Computed values

PET-OMAD-S (machine-learned potential) gives MgGeO2 (R-3m, #166) an atomic volume of 11 Å^3/atom.

PET-MAD-S 1.6+D3(BJ) (machine-learned potential) gives calcite-type MgCO3 (+0.5% (0001) biaxial strain) an atomic volume of 9 Å^3/atom. In experiments on unstrained MgCO3 (R-3c), the volume is 9.31 Å³/atom (diffraction).